First-principles data

With DFT-r2SCAN, we obtain for NiRh3Ge4 in Pm a CIELAB lightness L* of 77, a CIELAB a* (+ red, − green) of 0.00, a b* (CIELAB color) of 2 and a chroma C* of 3.
Calculations on Zr8C2O in C2/m with DFT-r2SCAN yield an interband ε2 averaged over 800–2500 nm of 35.
Calculations on ZrTiNi in Pnma with DFT-r2SCAN yield a 4d orbital population per Zr atom (occupied states) of 3.2, a mean energy of the filled zirconium 4d states measured from the Fermi level of -1.84 eV, a 3d orbital population per Ti atom (occupied states) of 2.9, a mean energy of the filled titanium 3d states measured from the Fermi level of -1.76 eV, a 3d orbital population per Ni atom (occupied states) of 8.7 and a mean energy of the filled nickel 3d states measured from the Fermi level of -2.67 eV.
With DFT-r2SCAN, we obtain for BaMg5Cu2 in Immm a real permittivity ε′ at 633 nm of -14 and an ε2 at 633 nm of 12.
Calculations on HgSb2S4 in C2/m with r2SCAN+rVV10 yield a mean Hg Bader volume of 24.0 Å³, a mean Sb Bader volume of 22.1 Å³ and a mean S Bader volume of 26.6 Å³.
With GW (G0W0@r2SCAN), we obtain for SnGeSi2 in I-42d a theoretical energy gap of 1.15 eV.
Calculations on CoPdGa2 in P4/mmm with DFT-r2SCAN yield an optical reflectivity R at 450 nm of 43 %, an optical reflectivity R at 550 nm of 39 %, an optical reflectivity R at 633 nm of 39 % and an optical reflectivity R at 650 nm of 40 %.
With DFT-r2SCAN, we obtain for La4RuIn in F-43m an atomic volume of 30.0 Å3/atom.
With DFT-r2SCAN, we obtain for PbZrO3 in P21/c a b-axis electron effective mass of 0.92 m_0, a me* at 8° from [10−1] of 1.1 m_0 and a me* at 12° from [101] of 1.4 m_0.
Calculations on K4HgNp3O12 in Im-3m with DFT-r2SCAN yield a magnetic moment of 0.00 μB per atom.
Calculations on Tl2Sc2NpS6 in C2/m with r2SCAN+rVV10 yield an E_f of -1.65 eV/atom.
With r2SCAN+rVV10, we obtain for Re2NS2Cl11 in C2/c a mean Bader charge on rhenium atoms of 1.73 e, a mean Bader charge on nitrogen atoms of -1.53 e, a mean Bader charge on sulfur atoms of 1.31 e and a mean Bader charge on chlorine atoms of -0.41 e.
Calculations on NiVO4 in C2/m with r2SCAN+U yield a plasma frequency of 1.07 eV, a root-mean-square Fermi velocity of 1.57 ×10⁵ m/s, an electrical resistivity times electron MFP of 96.0 ×10⁻¹⁶ Ω m², a smallest intraband plasma frequency of 0.46 eV, a highest plasma frequency ωp in any direction of 1.63 eV and a ρλ product along the best axis of 53.7 ×10⁻¹⁶ Ω m².
Calculations on Tl3InS2 in C2/m with DFT-HSE06 yield a theoretical energy gap including spin-orbit interaction of 0.00 eV.
Calculations on Sc4Rh3Ir in I4/mmm with DFT-r2SCAN yield a 3d orbital population per Sc atom (occupied states) of 1.8, a mean energy of the filled scandium 3d states measured from the Fermi level of -2.82 eV, a 4d orbital population per Rh atom (occupied states) of 8.4, a mean energy of the filled rhodium 4d states measured from the Fermi level of -2.95 eV, a 5d orbital population per Ir atom (occupied states) of 8.1 and a mean energy of the filled iridium 5d states measured from the Fermi level of -3.15 eV.
With r2SCAN+rVV10, we obtain for C16H16FN3O4 in P-1 a 2p orbital population per N atom (occupied states) of 3.8, a mean energy of the filled nitrogen 2p states measured from the valence band edge of -4.60 eV, a 2p orbital population per F atom (occupied states) of 5.3 and a mean energy of the filled fluorine 2p states measured from the valence band edge of -6.32 eV.
Calculations on Ba2Mg in I4/mmm with DFT-r2SCAN yield an elastic tensor component C11 of 22.1 GPa, an elastic tensor component C12 of 6.8 GPa, an elastic tensor component C13 of 8.3 GPa, an elastic tensor component C33 of 17.1 GPa, an elastic tensor component C44 of 9.1 GPa and an elastic tensor component C66 of 12.2 GPa.
Calculations on Zr3Rh2Zn in P4/mmm with DFT-r2SCAN yield a DOS(EF) of 0.71 per eV per atom.
Calculations on Th3Co3Sb4 in I-43d with DFT-r2SCAN yield a shortest Co–Sb bond length of 2.67 Å and a shortest Th–Co bond length of 2.95 Å.
With DFT-r2SCAN, we obtain for NiIr5 in Pmmn a resistivity × MFP, worst axis of 9.36 ×10⁻¹⁶ Ω m².
Calculations on RbAuTe2 in P4/mbm with r2SCAN+rVV10 yield a density-of-states mass of conduction electrons of 4.4 m_0, an effective density of states at the conduction band edge at 300 K of 2.3e+20 per cm³, a ΔE to next CB of 0.00 eV, a hole mass of 1.5 m_0, a m*_DOS,h of 4.2 m_0 and an effective density of states in the valence band at 300 K of 2.2e+20 per cm³.
With DFT-r2SCAN, we obtain for CrRh2Pt in P4/mmm a magnitude of the spin contribution to the chromium magnetic moment in the presence of SOC of 2.96 Bohr magnetons.
With r2SCAN+U+rVV10 shifted to the HSE06 gap, we obtain for Tl3Ni2F7 in Cmmm a refractive index in the long-wavelength limit of 1.91, an ion-clamped dielectric constant of 3.66, a refractive index at 589 nm of 1.96, a long-wavelength birefringence of 0.051, a birefringence at 589 nm of 0.062 and a reciprocal dispersive power of 26.
Calculations on Pt4Zn7Ga in P-1 with DFT-r2SCAN yield an atomic volume of 14.8 Å3/atom.
When TeO3 (R-3c) is measured, the band gap is 3.25 eV (VF3-type rhombohedral (phase I, beta-TeO3), powder). With GW (G0W0@r2SCAN), we obtain for β-TeO3 a theoretical energy gap of 3.36 eV.
Calculations on C6H8CaN2O8S2 in P-1 with r2SCAN+rVV10 shifted to the HSE06 gap yield an index of refraction at 589 nm along a principal axis tilted 17° from a of 1.57, a n at 589 nm along the indicatrix axis 37° from the crystallographic c axis of 1.96 and a n at 589 nm along the indicatrix axis 58° from the crystallographic c axis of 2.15.
Calculations on Zr3Cu4Zn4 in C2/m with DFT-r2SCAN yield an optical reflectivity R at 450 nm of 47 %, an optical reflectivity R at 550 nm of 51 %, an optical reflectivity R at 633 nm of 54 % and an optical reflectivity R at 650 nm of 54 %.
With r2SCAN+rVV10, we obtain for C12H16O2 in P21/c a CBM effective mass of 3.20 m_0.
Calculations on SrAg2GeO4 in I222 with DFT-r2SCAN yield an atomic volume of 14.7 Å3/atom.
With DFT-r2SCAN, we obtain for La4CrOS6 in Cm an energy above hull (E_hull) of 31 meV atom⁻¹, a cohesive energy per atom of 5.74 eV/atom and a volumetric mass density of 5.07 g/cm³.
With r2SCAN+rVV10, we obtain for C14H14S2 in P21/c a CBM effective mass of 3.50 m_0.
Calculations on K3OsH7 in Fmm2 with DFT-r2SCAN yield an energy above hull (E_hull) of 8 meV atom⁻¹, a cohesive energy per atom of 2.81 eV/atom, a volumetric mass density of 3.48 g/cm³ and a spin-orbit-corrected formation energy per atom of -0.347 eV/atom.